Computed values

Task: estimate the HSE06 hybrid DFT result for K2Zr(BO3)2 in R-3m.
Answer: theoretical least direct gap 5.30 eV

Q: What does HSE06 hybrid DFT give for hexagonal K4Po3 in P63/mmc?
A: The theoretical least direct gap is 1.36 eV.

Q: What does HSE06 hybrid DFT give for cubic potassium silver sulfide KAg3S2 in Fd-3m?
A: The theoretical least direct gap is 2.34 eV.

Task: estimate the optB86b-vdW result for orthorhombic calcium lead bromide CaPbBr4 in P21212.
Answer: theoretical least direct gap 3.42 eV

Task: estimate the HSE06 hybrid DFT result for ferroelectric LiNbO3 in R3c.
Answer: theoretical least direct gap 5.10 eV
Experiment gives LiNbO3 (R3c) a smallest direct gap of 4.12 eV (optical absorption).

Q: What does HSE06 hybrid DFT give for InOF in Fddd?
A: The theoretical least direct gap is 3.18 eV.

Q: What does HSE06 hybrid DFT give for rhombohedral calcium thorium arsenide CaThAs2 in R-3m?
A: The theoretical least direct gap is 1.26 eV, the density is 6.39 g/cm³ and the energy above competing phases is -50 meV/atom.

Task: estimate the r2SCAN meta-GGA result for monoclinic Li3(N3)Br2 in C2.
Answer: theoretical least direct gap 5.61 eV

Task: estimate the HSE06 hybrid DFT result for SrNpN3 in Ibam.
Answer: theoretical least direct gap 1.30 eV

Task: estimate the r2SCAN meta-GGA result for tetragonal silver mercury tin sulfide Ag2HgSnS4 in I-42m.
Answer: theoretical least direct gap 0.30 eV
When Ag2HgSnS4 (wurtzite-stannite, Pmn21) is measured, the band gap is 1.32 eV.

Task: estimate the HSE06 hybrid DFT result for trigonal barium strontium antimonide BaSr2Sb2 in P-3m1.
Answer: theoretical least direct gap 2.13 eV

Q: What does HSE06 hybrid DFT give for cubic sodium niobium oxide Na3NbO4 in I-43m?
A: The theoretical least direct gap is 5.75 eV.

Q: What does HSE06 hybrid DFT give for HgCrF8 in R-3?
A: The theoretical least direct gap is 1.33 eV.

Task: estimate the HSE06 hybrid DFT result for tetragonal lithium barium chloride LiBaCl3 in P4/mbm.
Answer: theoretical least direct gap 5.73 eV and density 3.48 g/cm³

Q: What does HSE06 hybrid DFT give for triclinic Li4TeO5 in P-1?
A: The theoretical least direct gap is 5.08 eV.

Task: estimate the r2SCAN meta-GGA result for monoclinic sodium vanadium oxide NaVO3 in Cc.
Answer: theoretical least direct gap 2.53 eV
When NaVO3 (C2/c) is measured, the band gap is 3.1 eV (powder, 295 K, diffuse reflectance).

Q: What does HSE06 hybrid DFT give for tetragonal potassium tin bromide KSn2Br5 in I4/mcm?
A: The theoretical least direct gap is 3.15 eV.

Q: What does HSE06 hybrid DFT give for tetragonal Ga3AsP2 in I-4m2?
A: The theoretical least direct gap is 2.18 eV.

Q: What does HSE06 hybrid DFT give for rhombohedral CaTi(BO3)2 in R-3?
A: The theoretical least direct gap is 4.91 eV.

Q: What does HSE06 hybrid DFT give for tetragonal potassium barium bismuth oxide K4Ba2Bi2O in I4/mmm?
A: The theoretical least direct gap is 1.28 eV and the theoretical band gap with spin-orbit coupling is 0.75 eV.

Q: What does HSE06 hybrid DFT give for hexagonal cesium thulium sulfide CsTmS2 in P63/mmc (remark: 4f levels left out)?
A: The theoretical least direct gap is 3.76 eV.

Q: What does HSE06 hybrid DFT give for trigonal KAsP2O8 in P-3?
A: The theoretical least direct gap is 5.58 eV.

Task: estimate the HSE06 hybrid DFT result for Ca3Zr2TiO9 in P3c1.
Answer: theoretical least direct gap 5.22 eV

Task: estimate the r2SCAN meta-GGA result for rhombohedral zinc molybdenum oxide Zn2Mo3O8 in R3m.
Answer: theoretical least direct gap 1.66 eV
In experiments on Zn2Mo3O8 (P63mc), the smallest direct gap is 1.9 eV (single crystal, photoelectrochemical photocurrent spectrum).